First-principles data

## L12 ScAl3 in Pm-3m
PET-OMat-S (machine-learned potential) results
mean atomic volume: 17.3 Å^3/atom

## TiNiGe in #216, with the lattice vectors of TiNiSn
DFT (PBEsol) results
mean NN distance: 2.542 Å
⟨d⟩ from the Ge site to its 4 NNs: 2.542 Å

## B2 RuAl, +1.6% uniaxial deformation along [110], cell otherwise fixed
DFT (PBEsol) results
bulk resistivity at room temperature: 7.2 μΩ cm
measured: unstrained RuAl (Pm-3m): resistivity 14.3 μΩ cm (polycrystal, 300 K, van der Pauw)

## CaGaSiH in #156
DFT (r2SCAN) results
mean atomic volume: 17.1 Å^3/atom
measured: volume 17.26 Å³/atom (diffraction)

## ordered Sn0.125Si0.875 in #115
DFT (PBEsol) results
elastic stiffness coefficient c33: 138.4 GPa
elastic stiffness coefficient c44: 63.64 GPa
Poisson's ratio (Hill): 0.240
empirical Vickers hardness estimate: 8.015 GPa
speed of sound (longitudinal, polycrystalline): 7.156 km s⁻¹
polycrystalline shear wave velocity: 4.186 km s⁻¹

## cubic ReO3 in Pm-3m, at 20 GPa
SevenNet-0 (machine-learned potential) results
remark: without LO-TO splitting
top zone-centre optical mode: 741 cm⁻¹

## CsCl-type LiAg in Pm-3m, +1% biaxial strain in the (110) plane
DFT (PBEsol) results
crystal density: 6.305 g/cm³
mean NN distance: 2.680 Å
shortest Li–X distance (X in the first shell): 2.680 Å
distance from lithium to the furthest atom in its first coordination sphere: 2.716 Å
strain component in the direction normal to (110): -1.010 %
measured: unstrained LiAg (CsCl type, Pm-3m): density 5.99 g/cm³

## ScInGaN3 in P3m1
GW (G0W0 from LDA) results
theoretical band gap: 2.65 eV

## ScGaAl2N4 in P-42m
DFT (PBE) results
hole effective mass (harmonic mean over directions): 2.710 m0

## CaRu2P2 in I4/mmm, on the lattice of CaNi2P2
DFT (PBEsol) results
mean NN distance: 2.400 Å
⟨d⟩ from the Ru site to its 4 NNs: 2.261 Å

## L12 HfIr3, biaxial ε∥ = -1.2%, (001) plane
DFT (r2SCAN) results
DOS near EF (about ±0.2 eV): 0.623 states/eV per atom
⟨vF⟩: 5.311 10⁵ m/s
isotropically averaged Drude plasma energy: 6.155 eV
ħω_p,ab: 6.213 eV
free-carrier plasma energy in the c direction: 6.038 eV
orientationally averaged ρλ figure of merit: 8.245 10⁻¹⁶ Ω m²

## antifluorite Na2Se in Fm-3m, +2% biaxial strain in the (001) plane
DFT (PBE) results
theoretical band gap: 1.91 eV